DFT results

At the r²SCAN+rVV10 level, C₄N₅S₃ (space group P1̄) shows a shear modulus of 9 GPa and a Young's modulus of 24 GPa.
According to DFT-r2SCAN, the Ho₂MgGe₂(110) surface (space group P4/mbm) has a surface energy of 1.45 J/m².
At the r²SCAN+rVV10 level, the tantalum diselenide(0001) surface (space group P6̄m2) shows a surface energy of 0.19 J/m².
At the DFT-HSE06 level, RbVO3 (space group Pbcm) shows a computed least direct gap of 4.72 eV and a computed band gap with spin-orbit coupling of 4.68 eV. Experiment gives it a band gap of 3.1 eV (powder, 295 K, diffuse reflectance).
According to DFT-PBEsol, ZrNi₄Sn (space group F4̄3m) has a shear modulus of 72 GPa and a Young's modulus of 191 GPa.
At the HSE06+D3 level, Ag2ZnSiSe4 (space group I-4) shows a volume of 23.2 Å³ per atom.
At the DFT-r2SCAN level, Pd₆Te (space group R3̄m) shows an elongation of the equilibrium shape of 1, a flatness of the equilibrium shape of 1.099, a mean surface energy of the equilibrium shape of 1.16 J/m², a formation energy of a 5 nm particle of 0.010 eV per atom and a sphericity of the equilibrium shape of 0.95.
At the DFT-r2SCAN level, ScNbP (space group Pnma) shows a volume of 17.1 Å³ per atom.
According to DFT-r2SCAN, the (101) surface of Tl2SnO3 (space group Pnma) has a semilocal electron affinity of 3.11 eV and a semilocal ionisation energy of 4.65 eV.
According to r²SCAN+rVV10, SrInBi₂ (space group P4/nmm) has a density of 8.12 g/cm³, an energy above competing phases of 86 meV/atom, a cohesive energy of 2.91 eV/atom and a states at Fermi level of 0.39 per eV per atom.
According to DFT-r2SCAN, MnCo2In8 (space group Cmmm) has a computed band gap of 0.00 eV.
At the DFT-r2SCAN level, the C15 ZrFe₂(110) surface shows a surface energy of 2.48 J/m².
At the DFT-r2SCAN level, PdHf7Zr8O32 (space group P1) shows a volume of 11.3 Å³ per atom.
At the DFT-HSE06 level, LiMgSbO₄ (space group Imma) shows a computed least direct gap of 4.72 eV, a density of 4.55 g/cm³ and an energy above competing phases of 8 meV/atom.
At the r²SCAN+rVV10 level, Sc₂PtSi (space group Amm2) shows a density of 7.06 g/cm³, an energy above competing phases of 16 meV/atom, a cohesive energy of 5.93 eV/atom and a states at Fermi level of 0.44 per eV per atom.
At the DD-RSH-CAM level, TbSeBr (space group Pmmn) (remark: 4f levels left out) shows a computed band gap by DD-RSH-CAM of 3.85 eV.